HSE06 run on Ba1 Hf1 N2 in P4/nmm (remark: doubtful: the pseudopotential, basis or grid may have caused an error) finished: calculated band gap = 1.99 eV [observed: band gap 2.17 eV (polycrystal, optical absorption edge)]
PET-OMAD-S (machine-learned potential) run on AlB2-type MgB2 in P6/mmm, +1.5% uniaxial strain along [11-20] (remark: without LO-TO splitting) finished: top optical phonon = 730 cm⁻¹
MS1 run on Ag3 Al1 Ga2 O6 in C2/m, under uniaxial strain of -1% in the [001] direction finished: volume = 11.8 Å³ per atom
HSE06 run on Mg2 Pt3 Sc1 in P4/mmm finished: lowest optical phonon at the zone centre (negative if imaginary) = 83.48 cm⁻¹
HSE06 run on In1 Mg3 Ni2 Rh2 in Fmmm finished: density of states within about 0.4 eV of the Fermi level = 0.184 states/eV per atom, shear modulus (Hill average) = 72.07 GPa, Young's modulus (Hill average) = 181.4 GPa, highest zone-centre vibration of the computed cell = 336.0 cm⁻¹, energy of mixing from RhNiMg2 and RhNiIn2 in the P4/mmm structure = -68.97 meV/atom, Poisson's ratio (Hill average) = 0.258
HSE06 run on Hg1 Mg1 Se2 in Pmc2_1 (remark: without LO-TO splitting) finished: top optical phonon = 280 cm⁻¹
r²SCAN+D3(BJ) run on Al4 Ge1 O8 in C2/m finished: hole mass (harmonic mean over directions) = 4.438 m_e
PET-OMAD-S+D3(BJ) (machine-learned potential) run on Al1 In1 N4 Sc2 in Cmmm finished: lowest optical phonon at the zone centre (negative if imaginary) = 149.2 cm⁻¹, mean lattice thermal conductivity at 300 K = 10.38 W/(m K), mean lattice thermal conductivity at 300 K with a single isotope of each element = 10.39 W/(m K)
r2SCAN run on Cu1 Rh2 Ru1 Zr8 in I4/mmm finished: volume = 19.2 Å³ per atom
PET-MAD-S 1.6 (machine-learned potential) run on MgZnIn4O8 in R3m finished: volume = 12.6 Å³ per atom
WC run on Li1 O4 P1 Zn1 in I-4 (remark: doubtful: it includes the strain energy of another functional's geometry) finished: energy of formation = -2.16 eV per atom
DD-RSH-CAM run on CdSiS3 in R-3 finished: calculated smallest direct gap = 2.778 eV
r2SCAN run on Si2 Sn1 in Imma, pressurized to 0.5 GPa finished: lattice constant a = 4.045 Å, lattice constant b = 12.31 Å, lattice constant c = 5.810 Å, density = 4.014 g/cm³, mean distance to the nearest neighbour = 2.431 Å, shortest distance from Sn to its first shell of neighbours = 2.591 Å
PBEsol run on Cd2HgZnS4 in Pmm2 finished: volume = 23.3 Å³ per atom
TASK run on As1 Se3 Tl3 in R3m finished: calculated smallest direct gap = 1.339 eV [observed: band gap 1.3 eV]
B1WC run on Mg2In2Se3Te2 in P-3m1 finished: calculated smallest direct gap = 2.040 eV